{"compound": "tetragonal perovskite SRO", "space_group": "I4/mcm, #140", "system": "uniaxially strained by -1% along [001]", "method": "AM05", "D(E) averaged from about 0.2 eV below to about 0.2 eV above E_F [states/eV per atom]": 0.572, "electron spin polarization in an energy window around E_F [%]": -14.39, "maximum site-projected spin moment [μB]": 1.057, "experiment": "unstrained SrRuO3 (Pnma): ordered moment 1.4 μB (for Ru, neutron powder diffraction)"}
{"compound": "Ti3C2N", "space_group": "I4/mmm", "system": "on the lattice of Zr3C2N", "method": "LDA", "D(E) averaged from about 0.2 eV below to about 0.2 eV above E_F [states/eV per atom]": 0.355}